{"formula": "MnCo3Al2Ga2", "sg": "P4/mmm", "case": "P4/mmm chemical order, 17% hetero-pairs", "xc": "GGA-PBEsol", "lattice constant a [Å]": 2.802, "lattice constant c [Å]": 23.75, "density [g/cm³]": 7.571, "mean distance to the nearest neighbour [Å]": 2.461}
{"formula": "NaAgBaFeV2O8", "sg": "P3m1", "xc": "r²SCAN", "calculated band gap [eV]": 1.35}
{"formula": "Sc7Ni2Te2", "sg": "Imm2", "xc": "PBEsol+DMFT", "largest lasting moment of a d shell in the paramagnet [μB]": 0.009, "largest instantaneous moment of a d shell [μB]": 1.032, "mass enhancement of the quasiparticles": 1.021}
{"formula": "ZrMo2O8", "sg": "P-3m1", "case": "uniaxial strain ε = +2% along [11-20]", "xc": "rev-vdW-DF2", "remark": "doubtful: the cells may differ in a second way, such as a distortion that only some of them made, so their differences needn't come from the stated change", "mean transverse strain [%]": -4.654}
{"formula": "Y3NbO7", "sg": "Pnma", "xc": "r2SCAN+D3(BJ)-ATM", "calculated band gap [eV]": 3.49}
{"formula": "Mg2Cd2ZnSe5", "sg": "R3m", "xc": "r2SCANh", "calculated smallest direct gap [eV]": 1.581}
{"formula": "CaCu2Te2", "sg": "P-3m1", "xc": "LDA+SOC", "calculated smallest direct gap [eV]": 0.747}
{"formula": "C20H10N2", "sg": "P-1", "xc": "r2SCAN+D3(BJ)", "volume [Å³ per atom]": 9.9, "experiment": "volume = 10.24 Å³/atom (100 K, diffraction)"}
{"formula": "CrCdO6I", "sg": "P-31c", "xc": "GGA-PBEsol", "volume [Å³ per atom]": 12.1}
{"formula": "CaCdO2", "sg": "P4/mmm", "xc": "MACE-MPA-0 (machine-learned potential)", "bulk modulus [GPa]": 105}
{"formula": "Nb5TaC3N3", "sg": "P3m1", "xc": "PET-OMat-S (machine-learned potential)", "elastic constant C44 [GPa]": 130.6, "Poisson's ratio (Hill average)": 0.264, "longitudinal speed of sound in a polycrystal [km/s]": 7.592, "transverse speed of sound in a polycrystal [km/s]": 4.298, "elastic Debye temperature [K]": 632.2}
{"formula": "PtSnMoSe6", "sg": "P3m1", "xc": "LDA", "density of states within about 0.2 eV of the Fermi level [states/eV per atom]": 0.220}
{"formula": "TaAu3", "sg": "P-6m2", "xc": "RPA@r2SCAN", "remark": "doubtful: it includes the strain energy of another functional's geometry", "energy of formation [eV per atom]": -0.01}
{"formula": "BaIrGa6", "sg": "P4/mmm", "xc": "r²SCAN", "energy of formation [eV per atom]": -0.49}
{"formula": "Ag2SiSe3", "sg": "Cc", "xc": "GGA-PBEsol", "energy of formation [eV per atom]": -0.24}
{"formula": "Zr2V2SiGe", "sg": "I4mm", "xc": "GAM", "volume [Å³ per atom]": 16.2}